Simulation summary

Y23Fe8SbO48 [P1] was studied in r2SCAN+U, where its K_0 equals 143 GPa.
Within DFT (r2SCAN), Ta4Mg3O12F2 [C2/c] is found to have a K_0 of 143 GPa.
Within DFT (r2SCAN), Nb4Zr4Si8Sb4Se3S [P4mm] is found to have a K_0 of 119 GPa.
Within r2SCAN+rVV10, SbSeBr [R3m] is found to have a K_0 of 25 GPa.
WLa2O6 [Ccce] was studied in DFT (r2SCAN), where its K_0 equals 105 GPa.
Within DFT (r2SCAN), BiSbO4 [P-1] is found to have a K_0 of 131 GPa.
Ti3Ca4O10 [Pbca] was studied in DFT (r2SCAN), where its K_0 equals 165 GPa.
Ni3PtGe4 [Pm] was studied in DFT (r2SCAN), where its K_0 equals 151 GPa.
Mn4Co4Rh4SnSb3 [P4/mmm] was studied in DFT (r2SCAN), where its K_0 equals 179 GPa.
Within DFT-PBEsol, delafossite AlCuO2 [R-3m] is found to have a K_0 of 182 GPa. Measurements on it find a bulk modulus of 200 GPa (high-pressure X-ray diffraction).
Within r2SCAN+rVV10, In2Zn3F8 [C2/m] is found to have a K_0 of 23 GPa.
Within DFT (r2SCAN), TlGa3B4O12 [R-3] is found to have a K_0 of 193 GPa.
PbVNi2 [I4/mmm] was studied in DFT (r2SCAN), where its K_0 equals 86 GPa.
Within DFT (r2SCAN), Pt2MgTe2 [R-3m] is found to have a K_0 of 95 GPa.
Zn2BiBa3KGe3O14 [P21] was studied in DFT (r2SCAN), where its K_0 equals 64 GPa.
Ta6CsSi6N15F [P-6] was studied in DFT (r2SCAN), where its K_0 equals 74 GPa.